Computed values

tetragonal Mn3GaN (manganese gallium nitride) (space group P-4m2, #115), constrained to the Mn3AgN lattice by DFT (PBEsol) => density of states within about 0.4 eV of the Fermi energy 0.895 states/eV per atom, highest Gamma-point phonon wavenumber of the calculated cell 674.1 cm⁻¹, max. atomic spin moment m_s 2.200 μ_B; vs measured: unstrained Mn3GaN (cubic, Pm-3m): ordered moment 2.34 μB (for Mn, 4.2 K)
monoclinic Sr2Al2O5 (space group C2/m, #12) by HSE06 hybrid DFT => average volume per atom 12.7 Å³/atom
rhombohedral Sc2SrSnO6 (space group R3, #146), constrained to the Sc2CaSnO6 lattice by DFT (PBEsol) (remark: without LO-TO splitting) => highest phonon wavenumber at q = 0 (without LO–TO splitting) 703 cm⁻¹
B19 TiAu martensite, -2% biaxial strain parallel to (100) by r2SCAN meta-GGA => magnetization M 0.55 Bohr magnetons per atom
A15 V3Ir (space group Pm-3n) by RPA@r2SCAN => formation energy -0.52 eV per atom
AlSiO3 (space group P-31m) by vdW-DF3-opt1 => calculated bandgap energy 5.28 eV
trigonal SrMgO2 (space group P3121, #152) by vdW-DF3-opt1 => bulk modulus B_0 94 GPa
cubic Mg2ScPd (space group F-43m, #216) by rev-vdW-DF2 => average volume per atom 19.0 Å³/atom
trigonal LaCoPoO6 (space group P312, #149) by DFT (PBEsol) => calculated bandgap energy 0.62 eV
trigonal LaYCN2O2 (space group P3m1, #156), at 15 GPa by DFT-LDA => average volume per atom 13.2 Å³/atom
trigonal SiP (silicon phosphide) (space group P-3m1, #164), +1% biaxial strain parallel to (0001) by PET-OMat-S+D3(BJ) (machine-learned potential) => energy relative to the unstrained structure 2.266 meV/atom, average in-plane stress (σ_xx + σ_yy)/2 (tensile > 0) 1.858 GPa
rhombohedral Cd4Zn3S5Te2 (space group R3m, #160), -1% biaxial strain parallel to (0001) by HSE06 hybrid DFT => calculated lowest direct band-gap energy E_dir 0.422 eV, energy relative to the unstrained structure 1.551 meV/atom, average in-plane stress (σ_xx + σ_yy)/2 (tensile > 0) -1.003 GPa
monoclinic SnSi4Ge2C (space group Pm, #6), +1% biaxial strain parallel to (001) by PET-OMAD-S (machine-learned potential) (remark: without LO-TO splitting) => highest phonon wavenumber at q = 0 (without LO–TO splitting) 727 cm⁻¹
orthorhombic ordered ZnSe0.25Te0.75 (space group Cmmm, #65) by DFT (PBEsol) => density of states within about 0.2 eV of the Fermi energy 0.435 states/eV per atom, polycrystalline shear modulus in the Voigt-Reuss-Hill approximation 24.53 GPa, polycrystalline Young's modulus (Hill) 65.68 GPa, ν_H 0.339, longitudinal sound velocity v_l (polycrystalline) 3.802 km s⁻¹, transverse acoustic velocity v_T in polycrystalline form 1.878 km s⁻¹
trigonal ScHf3O2S2 (space group P3m1, #156) by DFT (PBEsol) => lowest zone-centre optic mode frequency (negative when imaginary) 64.32 cm⁻¹
rhombohedral AlCl3 (aluminum chloride) (space group R-3, #148), at 6 GPa by r2SCAN+D3(BJ) => average volume per atom 18.8 Å³/atom; vs measured: AlCl3 (C2/m) at ambient pressure: volume 22.09 Å³/atom (diffraction)
tetragonal CuTaAl6 (space group P4/mmm, #123) by vdW-DF-C09 (remark: doubtful: it includes the strain energy of another functional's geometry) => formation energy -0.08 eV per atom
tetragonal PdNiSi2 (space group P4/mmm, #123) by DFT (PBEsol) (remark: doubtful: it relaxed to a cell whose proportions differ from the given one's by over 8%) => lowest zone-centre optic mode frequency (negative when imaginary) 81.66 cm⁻¹
monoclinic InAl2NAs2 (space group Cm, #8), constrained to the InAl2NSb2 lattice by SevenNet-0 (machine-learned potential) (remark: without LO-TO splitting) => highest phonon wavenumber at q = 0 (without LO–TO splitting) 623 cm⁻¹
tetragonal Cs2PtF4Cl2 (space group I4/mmm, #139), uniaxially strained by +1% along [001] by DFT (PBEsol) => energy relative to the unstrained structure 0.090 meV/atom, uniaxial stress (tension positive) 0.127 GPa
Heusler YAu2In (space group Fm-3m, #225) by mBEEF => average volume per atom 20.7 Å³/atom; vs measured: volume 20.47 Å³/atom (diffraction)
tetragonal Zn3CoN (space group P4/mmm, #123), uniaxially strained by +1% along [001] by DFT (PBEsol) (remark: without LO-TO splitting) => highest phonon wavenumber at q = 0 (without LO–TO splitting) 716 cm⁻¹
cubic TiRu3 (space group Pm-3m, #221) by r2SCAN meta-GGA (remark: without LO-TO splitting) => highest phonon wavenumber at q = 0 (without LO–TO splitting) 233 cm⁻¹
KLaSrF6 (space group P3) by PET-MAD-S 1.6 (machine-learned potential) (remark: doubtful) => single-crystal elastic constant C44 31.41 GPa, ν_H 0.305, longitudinal sound velocity v_l (polycrystalline) 4.918 km s⁻¹, transverse acoustic velocity v_T in polycrystalline form 2.604 km s⁻¹, Debye temperature (elastic) 350.1 K